{"compound": "VPtSe2Te2", "space_group": "Cm", "system": "two-dimensional structure, 1-layer", "method": "PBE+D3(BJ)", "magnetic moment per atom [μB per atom]": 0.14}
{"compound": "Al5P3As2", "space_group": "R3m", "system": "Sn substituting for As (site 1 of 2), 1 in 8", "method": "AM05", "remark": "doubtful: the moment doesn't fit the electron count, so bands are partly filled on this k-mesh", "total spin moment ms of the cell [μB]": 0.556, "maximum local spin moment [μB]": 0.193}
{"compound": "AuIn2", "space_group": "Fm-3m", "system": "(110) surface, 11.6 Å film", "method": "r2SCAN", "surface energy γ [J m-2]": 0.67}
{"compound": "GaSb-I", "system": "v_{Sb}^0, 32-atom cell, Sb-rich growth conditions", "method": "vdW-DF-cx", "remark": "doubtful: it includes the strain energy of another functional's geometry", "E_f [eV]": 2.58}
{"compound": "In4P2AsSb", "space_group": "P-42m", "system": "Sn substituting for Sb, 1 in 4", "method": "revTPSS", "remark": "doubtful: it includes the strain energy of another functional's geometry", "substitutional energy [eV]": 0.97}
{"compound": "NbMoN2", "space_group": "P-6m2", "method": "PBEsol", "V/N [Å3/atom]": 10.3}
{"compound": "HfTi5C3N3", "space_group": "Pm", "system": "N_{C}^0 (site 2 of 3), calculated in a cell of 24 atoms", "method": "PBE", "average outward displacement of the defect's nearest neighbors [Å]": 0.010, "maximum change in position of a host atom [Å]": 0.036}
{"compound": "InBi", "space_group": "P4/nmm", "method": "RPBE", "V/N [Å3/atom]": 32.8, "lab value": "volume 29.88 Å³/atom (diffraction)"}
{"compound": "NaInSe2", "space_group": "R-3m", "system": "Ti_{In}, 25% Ti substitution", "method": "HSEsol", "calculated energy separation between the highest filled and lowest empty states [eV]": 0.706, "maximum local spin moment [μB]": 0.874}
{"compound": "otavite (CdCO3)", "space_group": "R-3c", "system": "B_{C}, 12.5% B substitution", "method": "PBE+D3(BJ)", "remark": "doubtful", "total spin moment ms of the cell [μB]": 1}
{"compound": "SnSb2S2Te2", "system": "two-dimensional structure, -0.5% in-plane biaxial strain", "method": "PBEsol", "remark": "doubtful", "E_vac − E_CBM [eV]": 4.05}
{"compound": "IrPtSi2", "space_group": "Pmn21", "method": "PET-MAD-S 1.6 (machine-learned potential)", "V/N [Å3/atom]": 14.6}
{"compound": "alpha-cristobalite SiO2(100) surface", "system": "5.0 Å thin film", "method": "PBEsol", "calculated VBM–CBM gap [eV]": 5.74, "lab value": "bulk SiO2 (phase not stated): band gap 9.0 eV (indirect)"}
{"compound": "Nb2VSn", "space_group": "Ama2", "method": "PET-OMat-S (machine-learned potential)", "lowest zone-centre optic mode frequency (negative when imaginary) [cm^-1]": 82.91}
{"compound": "epsilon-Cu3Sn", "space_group": "Pmmn", "system": "(100) surface, 4.2 Å film", "method": "LDA", "surface energy γ [J m-2]": 1.20}
{"compound": "CaAgP", "space_group": "P-62m", "method": "r²SCAN+rVV10", "E_form [eV/atom]": -0.87}
{"compound": "NaAlSi", "system": "slab model of the (100) surface, ~8 Å thick, outermost Al replaced by Zn", "method": "PBE+D3(BJ)", "E_vac − EF [eV]": 3.77}
{"compound": "hexagonal MgB2", "system": "Fe_{Mg}, substitution level 1/8", "method": "MACE-MPA-0 (machine-learned potential)", "substitutional energy [eV]": 0.12}
{"compound": "ZrMoN2", "space_group": "P-6m2", "system": "(11-20) surface, 7.3 Å film", "method": "PBEsol", "surface energy γ [J m-2]": 2.33}
{"compound": "ordered InP0.4As0.4Sb0.2(100) surface", "space_group": "Imm2", "system": "4.4 Å thin film", "method": "PBE", "surface energy γ [J m-2]": 0.36}
{"compound": "ordered Hf0.5Zr0.5SeTe", "space_group": "P2/m", "method": "r2SCAN", "average DOS within approximately ±0.2 eV of the Fermi level [states/eV per atom]": 0.081}
{"compound": "LiInO2", "space_group": "I41/amd", "system": "(100) surface, 10.8 Å film", "method": "PBEsol", "E_vac − E_VBM [eV]": 5.53}
{"compound": "TaW6Mo", "space_group": "R-3m", "system": "Mo_{W}^0 (next to 3 Mo, 1 Ta and 4 W), vs. pure elements, 32 atoms/cell", "method": "SCAN", "remark": "doubtful: it includes the strain energy of another functional's geometry", "E_f [eV]": -0.04}
{"compound": "MoSi3C4", "space_group": "Cm", "system": "neutral C-on-Si antisite (site 5 of 6), 32-atom cell, from the pure elements", "method": "PBE", "E_f [eV]": 4.23}
{"compound": "ordered Ge0.5Si0.5CrTe3", "space_group": "R3", "system": "two-dimensional structure, layer count 2", "method": "PBE+D3(BJ)", "avg. NN distance rNN [Å]": 2.555, "vertical height h between the lowest and highest atoms [Å]": 10.13, "avg. interlayer spacing [Å]": 6.690}
{"compound": "GeHfO4(010) surface", "space_group": "P2_1/m", "system": "5.8 Å thin film", "method": "PBEsol", "avg. NN distance rNN [Å]": 1.805, "extent of the slab's atomic coordinates along the surface normal [Å]": 5.009, "shortest nearest-neighbor distance [Å]": 1.732}
{"compound": "IrNiSi2(110) surface", "space_group": "Pmm2", "system": "6.7 Å thin film", "method": "LDA", "average DOS within approximately ±0.2 eV of the Fermi level [states/eV per atom]": 0.393}
{"compound": "Ga6PAs3Sb2", "space_group": "P3m1", "system": "v_{Ga}^0 (site 2 of 6), calculated in a cell of 36 atoms", "method": "PBE", "remark": "doubtful", "total spin moment ms of the cell [μB]": 0.074, "maximum local spin moment [μB]": 0.011}
{"compound": "Si2CGe(100) surface", "space_group": "Pmn2_1", "system": "6.8 Å thin film", "method": "PBEsol", "E_vac − E_VBM [eV]": 4.89}
{"compound": "Li2NbBiO6", "space_group": "R-3", "method": "PBEsol", "hole effective mass mh* harmonically averaged over directions [m0]": 2.125, "modulus of rigidity (Hill average) [GPa]": 76.57, "Young's modulus E in the Hill approximation [GPa]": 191.2, "elastic modulus C11 [GPa]": 226.4, "elastic modulus C12 [GPa]": 56.26}
{"compound": "auricupride (AuCu3)", "system": "(111) slab, 8.6 Å thin film", "method": "LDA", "average DOS within approximately ±0.2 eV of the Fermi level [states/eV per atom]": 0.299}
{"compound": "AgBiO2", "space_group": "Pmc21", "system": "(110) surface, 10.6 Å film", "method": "PBE", "calculated VBM–CBM gap [eV]": 1.58}